Calculated properties

HSE06 gives InGaAlBP4 (#82) a calculated bandgap energy of 1.8 eV. r2SCAN gives SrCaNCl (#160) a calculated bandgap energy of 2.4 eV. When unstrained V2O5 (orthorhombic layered (Pmmn)) is measured, the optical gap is 2.3 eV (single crystal, 300 K, transmission EELS). DD-r²SCANH gives V2O5 (P-1) (+1% uniaxial strain along [100]) a calculated bandgap energy of 3.8 eV. CAM-B3LYP gives GeSi3 (Pmma) (+2% uniaxial strain along [100]) a calculated bandgap energy of 3.5 eV.